r2SCAN+rVV10 predicts that CdSiF6 in R-3 has a V/N of 13.0 Å³/atom.

r2SCAN gives EuB2O4 in Aea2 a compression modulus of 77 GPa.

r2SCAN predicts that Na2ICl3 in C2/m has a mass density of 2.85 g/cm3, an energy above the convex hull of competing phases of 23 meV atom⁻¹ and a cohesive energy of the solid of 2.66 eV atom⁻¹.

r2SCAN+rVV10 gives Rb2Sb4S7 in P21/c a formation energy from the elements of -0.66 eV atom⁻¹.

r2SCAN predicts that GdIr2B2 in I4/mmm has a V/N of 14.3 Å³/atom. In experiments on GdIr2B2 (Fddd), the volume is 14.56 Å³/atom (diffraction).

HSEsol predicts that BaHgOTe in P63mc has a net magnetization of 0.00 Bohr magnetons per atom.

r2SCAN predicts that KZnN in I4/mmm has a net magnetization of 0.00 Bohr magnetons per atom.

r2SCAN predicts that Fe2As in P4/nmm has a shear modulus of 34 GPa and an elastic modulus (E) of 91 GPa.

PBE predicts that ThB12 in Fm-3m has a formation energy from the elements of -0.26 eV atom⁻¹.

r2SCAN predicts that Lu3Re7B2 in R-3m has a V/N of 15.8 Å³/atom.

r2SCAN gives MnCl2 in I-42d a formation energy from the elements of -1.56 eV atom⁻¹. Measurements on MnCl2 (R-3m) find a formation enthalpy of -115 kcal/mol, or -1.662 eV/atom (298 K).

HSE06 predicts that RbGaS3 in P21/c has a computed energy band gap of 3.51 eV.

r2SCAN+D4 gives C3H6P2O3 in Pmn21 a mass density of 1.68 g/cm3 and an energy above the convex hull of competing phases of 326 meV atom⁻¹.

r2SCAN predicts that CoPd3Al6 in P3m1 has a V/N of 15.2 Å³/atom.

r2SCAN+rVV10 predicts that V2SIBr in P2/m has a mass density of 4.93 g/cm3, an energy above the convex hull of competing phases of 61 meV atom⁻¹ and a cohesive energy of the solid of 4.29 eV atom⁻¹.

r2SCAN predicts that ScMnGa in P-62m has a formation energy from the elements of -0.49 eV atom⁻¹.

r2SCAN gives Cs3PbO3I in P63/m a mass density of 4.79 g/cm3, an energy above the convex hull of competing phases of 40 meV atom⁻¹ and a cohesive energy of the solid of 3.25 eV atom⁻¹.

HSE06 predicts that BaXeF8 in I-4 has a computed energy band gap of 5.13 eV.

r2SCAN predicts that VCo in Pm-3m has a mass density of 7.57 g/cm3, a cohesive energy of the solid of 4.85 eV atom⁻¹ and a total density of states (TDOS) at EF of 0.425 per eV per atom.

r2SCAN predicts that ordered NiTe0.25S1.75 in R3 has a formation energy from the elements of -0.34 eV atom⁻¹.

r2SCAN+rVV10 gives BaPd2Sb2 in P4/mmm a mass density of 7.77 g/cm3, an energy above the convex hull of competing phases of 103 meV atom⁻¹, a cohesive energy of the solid of 4.11 eV atom⁻¹ and a total density of states (TDOS) at EF of 0.33 per eV per atom.

HSEsol predicts that vacancy-ordered double perovskite Cs2TiI6 has a formation energy from the elements of -1.28 eV atom⁻¹.

HSE06 predicts that TmLuF6 in P-6 (remark: 4f levels left out) has a computed smallest valence-to-conduction band separation at the same k-point of 10.36 eV.

r2SCAN predicts that LiPt2Zn in Fm-3m has a V/N of 13.3 Å³/atom.